HSE06+D3 gives orthorhombic Ge2H6O2S (space group Cmcm) (-0.75% axial strain in the [010] direction) a calculated smallest direct gap of 4.331 eV and a direction-averaged hole mass mh (harmonic mean) of 1.567 m0. DFT-LDA gives tetragonal AlGaIr4Ni2 (space group P4/mmm) (remark: doubtful; without LO-TO splitting) a highest optical phonon frequency at Γ of 350 cm-1. DFT (PBEsol) gives β-MgMoO4 (space group C2/m) (+4.5% axial strain in the [100] direction) a calculated smallest direct gap of 3.588 eV. Experiment gives unstrained MgMoO4 (C2/m) a band gap of 4.97 eV (single crystal, optical absorption edge). DFT-LDA predicts that rutile O2V (+1.5% [110] uniaxial strain, lateral dimensions fixed) has a net spin moment of 0.32 μ_B/atom.